{"formula": "hcp Y", "sg": "P63/mmc", "case": "at 1.5 GPa", "xc": "PBEsol", "volume [Å³ per atom]": 30.3, "measured": "Y (P63/mmc) at ambient pressure: volume = 33.79 Å³/atom (diffraction)"}